DFT results

Within HSE03, Rh [P63/mmc] (+2% biaxial strain in the (0001) plane, other dimensions held) is found to have a computed energy gap of 0.00 eV. Experiment gives unstrained Rh (Fm-3m) a band gap of 0 eV (a metal, no gap). Within rVV10, B2BrI5 [Pm] (4 GPa) (remark: without LO-TO splitting) is found to have a maximum zone-center phonon frequency (no LO-TO splitting) of 720 cm⁻¹. Within optB88-vdW, CuAg2Pd [I4/mmm] is found to have a density of electronic states g(E) within roughly 0.2 eV on either side of the Fermi level of 0.300 states/eV per atom. h-BN [P63/mmc] was studied in rev-vdW-DF2, where its computed energy gap equals 4.21 eV. As measured, it has a band gap of 6.4 eV (hexagonal, approximate). Cs2Rb3LiF6 [C2] was studied in PBEsol (remark: without LO-TO splitting), where its maximum zone-center phonon frequency (no LO-TO splitting) equals 410 cm⁻¹. Within vdW-DF-cx, Au2RbCs3Sb2 [Pm] (remark: doubtful: it includes the strain energy of another functional's geometry) is found to have an enthalpy of formation of -0.50 eV/atom. Within HSE12, CuNa4CsO2Se [P4/mmm] is found to have an electron band mass of 0.65 m0. SnNi [P6_3/mmc] (uniaxial strain ∥ [0001]: +0.75%) was studied in PET-MAD-S 1.6 (machine-learned potential), where its lowest zone-center optical phonon frequency (negative if imaginary) equals 134.6 cm⁻¹.